wurtzite HgS in P63mc | PBEsol (remark: without LO-TO splitting) | highest optical phonon frequency at Γ 284 cm-1 [lab value: HgS (P3121): highest zone-centre phonon = 342 cm⁻¹ (Raman and infrared spectroscopy)]
Na in Im-3m, +0.5% biaxial strain in the (110) plane | vdW-DF2 | cell volume per atom 35.6 Å3/atom [lab value: unstrained Na (Im-3m): volume = 39.49 Å³/atom (293 K, diffraction)]
cubic ruthenium diselenide | PBEsol (remark: without LO-TO splitting) | highest optical phonon frequency at Γ 283 cm-1
LiI (lithium iodide) in P6$_{3}$mc, No. 186, [11$\bar{2}$0]–[0001] shear strain: +4.5% | PBEsol | lowest zone-centre optic mode frequency (negative when imaginary) 28.97 cm-1
V2AlC MAX phase in P63/mmc, at 9 GPa | PET-MAD-S 1.6 (machine-learned potential) | cell volume per atom 11.2 Å3/atom
fcc gold | PBE | cell volume per atom 18.2 Å3/atom [lab value: volume = 16.96 Å³/atom (diffraction)]
B2 LuAu in Pm-3m | PBE | DOS within ~0.2 eV of E$_{F}$ 0.496 states/eV per atom | mean magnitude of the group velocity on the Fermi surface 7.144 10⁵ m/s
GaBP$_{2}$ in P$\bar{4}$m2, No. 115, in the unit cell of GaBAs$_{2}$ | PBEsol (remark: without LO-TO splitting) | highest optical phonon frequency at Γ 594 cm-1
NbC (niobium carbide) in P$\bar{6}$m2, No. 187 | LDA | cell volume per atom 11.2 Å3/atom [lab value: NbC (Fm-3m): volume = 11.16 Å³/atom (diffraction)]
Hf2VCN2 in P3m1 | PBEsol | DOS within ~0.2 eV of E$_{F}$ 0.388 states/eV per atom | G$_{H}$ 178.4 GPa | Hill Young's modulus E$_{H}$ 438.2 GPa | C$_{11}$ 490.1 GPa | C$_{12}$ 130.0 GPa | C$_{13}$ 176.6 GPa
PbNb$_{2}$O$_{6}$ (lead metaniobate) in P$\bar{3}$1m, No. 162 | LDA | calculated E$_{gap}$ 1.98 eV
TiTaN in P3m1, No. 156 | PBEsol | bulk modulus B 247 GPa
rock salt lanthanum monoselenide in Fm$\bar{3}$m, No. 225, biaxial ε$_{∥}$ = +0.5%, (001) plane | PBEsol | lowest zone-centre optic mode frequency (negative when imaginary) 182.6 cm-1
3C-SiC in F-43m, +1% biaxial strain in the (001) plane, other dimensions held | r²SCAN | hole effective mass m$_{h}$* harmonically averaged over directions 0.454 m0 [lab value: unstrained SiC (3C, F-43m): hole mass = 0.45 m_e]
cubic antiperovskite Ca$_{3}$NSb, uniaxial [001] strain of +2.4% | HSE06 | calculated E$_{gap}$ 1.06 eV
HfTaCu$_{2}$ in P$\bar{6}$m2, No. 187 | r2SCAN+SOC | DOS within ~0.2 eV of E$_{F}$ 0.804 states/eV per atom | mean magnitude of the group velocity on the Fermi surface 2.928 10⁵ m/s
zinc blende cadmium telluride in F$\bar{4}$3m, No. 216, biaxial ε$_{∥}$ = +0.5%, (001) plane | mBJ | electron band mass 0.14 m0 [lab value: unstrained CdTe (zincblende, F-43m): electron mass = 0.11 m_e (300 K)]
AlTaC2 in R-3m | PET-MAD-S 1.6 (machine-learned potential) | bulk modulus B 252 GPa
Ga$_{3}$Pt in Pm$\bar{3}$n, No. 223 | PET-OMAD-S (machine-learned potential) | cell volume per atom 15.5 Å3/atom
antifluorite Li2S in Fm-3m | PBEsol | longitudinal wave velocity of the polycrystalline aggregate 7.203 km/s | polycrystalline transverse sound velocity 4.467 km/s | Debye temperature derived from elastic moduli 593.7 K
CaNi$_{2}$ in Fd$\bar{3}$m, No. 227, in the unit cell of CaPd$_{2}$ | r²SCAN | DOS within ~0.2 eV of E$_{F}$ 0.920 states/eV per atom | spin polarisation near the Fermi level -49.13 % | max. atomic spin moment m$_{s}$ 0.394 Bohr magnetons
rock salt sodium chloride in Fm$\bar{3}$m, No. 225 | HSE06@PBE | calculated E$_{gap}$ 6.50 eV [lab value: band gap = 8.4 eV (rocksalt, 80 K, direct, Γ15(3/2)-Γ1 interband threshold, optical absorption)]
B1 lithium chloride | r2SCAN+D3(BJ) | calculated E$_{gap}$ 7.50 eV [lab value: band gap = 9.5 eV (approximate, exciton absorption not clearly separated, optical absorption)]
HfNbN$_{2}$ in P$\bar{6}$m2, No. 187 | PBEsol | C$_{13}$ 116.7 GPa | C$_{33}$ 747.2 GPa | C$_{44}$ 151.7 GPa | unscreened plasma energy averaged over polarisation directions 3.785 eV | unscreened plasma energy in the basal plane 4.275 eV | Drude ħω_p (c-axis component) 2.533 eV
LiBGeO$_{4}$ in I$\bar{4}$, No. 82, at a pressure of 3 GPa | PBEsol | cell parameter a 4.466 Å | c-axis lattice parameter 6.835 Å | mass density 3.761 g/cm³ | average nearest-neighbor distance 1.581 Å | shortest B–X distance (X in the first shell) 1.472 Å | maximum first-shell bond length around boron 1.472 Å [lab value: LiBGeO4 (I-4) at ambient pressure: a = 4.502, c = 6.901 Å (single crystal, single-crystal XRD)]
Ga$_{3}$NP$_{2}$ in P3m1, No. 156 | PBE | calculated E$_{gap}$ 0.00 eV
Mg$_{4}$Ag$_{3}$AuSb$_{4}$ in P$\bar{4}$3m, No. 215 | LAK (remark: doubtful: it includes the strain energy of another functional's geometry) | E$_{mix}$ (ref. MgAgSb and MgAuSb, both F$\bar{4}$3m) 1.644 meV atom⁻¹
LiInSe2 in R-3m | PBEsol | calculated E$_{g}$^dir 1.023 eV [lab value: LiInSe2 (Pna21): band gap = 2.83 eV (298 K)]
LaAgSb$_{2}$ in P4/nmm, No. 129 | LDA (remark: doubtful) | DOS within ~0.2 eV of E$_{F}$ 0.258 states/eV per atom
face-centered cubic silver | PBE | cell volume per atom 17.9 Å3/atom [lab value: volume = 16.87 Å³/atom (diffraction)]
alpha-germanium telluride in R3m, No. 160, biaxial ε$_{∥}$ = +1%, (11$\bar{2}$0) plane | LDA | strain energy 1.743 meV atom⁻¹ | half-trace of the in-plane stress tensor (compression negative) 1.010 GPa
cubic boron phosphide, uniaxial [111] strain of -1% | PBE+D3(BJ) | cell volume per atom 11.3 Å3/atom [lab value: unstrained BP (F-43m): volume = 11.77 Å³/atom (diffraction)]